First-principles data

Within PET-MAD, Reuss's bound at 300 K (on a structure that the potential relaxed and DFT didn't), AgLaC2O6 (R3, rhombohedral) is found to have a Reuss-averaged bulk modulus BR at 300 K (ML potential) of 37 GPa.
NaLaO2 (Fd-3m) was studied in a learned potential, Reuss's bound at 300 K, on a structure that the potential relaxed and DFT didn't, where its Reuss-averaged bulk modulus BR at 300 K (ML potential) equals 68.2 GPa.
Ca4Pt7Ge6 (Im-3m, cubic) was studied in a learned potential, Reuss's bound at 300 K, on a structure that the potential relaxed and DFT didn't, where its Reuss-averaged bulk modulus BR at 300 K (ML potential) equals 115.2 GPa.
Within a learned potential, Reuss's bound at 300 K, on a structure that the potential relaxed and DFT didn't, LiNi2CrO4 (I4/mmm) is found to have a Reuss-averaged bulk modulus BR at 300 K (ML potential) of 181.8 GPa.
Co3MnO4 (Cmmm, orthorhombic) was studied in a learned potential, Reuss's bound at 300 K, on a structure that the potential relaxed and DFT didn't, where its Reuss-averaged bulk modulus BR at 300 K (ML potential) equals 175.8 GPa.
Cr2UO6 (P-31m) was studied in PET-OMat, Reuss's bound at 300 K (on a structure that the potential relaxed and DFT didn't), where its Reuss-averaged bulk modulus BR at 300 K (ML potential) equals 179 GPa.
Within a learned potential, Reuss's bound at 300 K, on a structure that the potential relaxed and DFT didn't, SrNi2As2 (I4/mmm, tetragonal) is found to have a Reuss-averaged bulk modulus BR at 300 K (ML potential) of 60.4 GPa.
NdGdO3 (P3m1) was studied in a learned potential, Reuss's bound at 300 K, on a structure that the potential relaxed and DFT didn't, where its Reuss-averaged bulk modulus BR at 300 K (ML potential) equals 127.8 GPa.
Within a learned potential, Reuss's bound at 300 K, on a structure that the potential relaxed and DFT didn't, NbP2 (C2/m) is found to have a Reuss-averaged bulk modulus BR at 300 K (ML potential) of 160 GPa.
Within a learned potential, Reuss's bound at 300 K, on a structure that the potential relaxed and DFT didn't, Zn2V2O7 (P21/c) is found to have a Reuss-averaged bulk modulus BR at 300 K (ML potential) of 105.3 GPa. As measured, Zn2V2O7 (C2/c) has a bulk modulus of 58 GPa (powder, synchrotron XRD under pressure).
Within a learned potential, Reuss's bound at 300 K, on a structure that the potential relaxed and DFT didn't, LiNi2MnO4 (Cmmm) is found to have a Reuss-averaged bulk modulus BR at 300 K (ML potential) of 159.6 GPa.
K3BaBiTe (P-6m2, hexagonal) was studied in a learned potential, Reuss's bound at 300 K, on a structure that the potential relaxed and DFT didn't, where its Reuss-averaged bulk modulus BR at 300 K (ML potential) equals 13 GPa.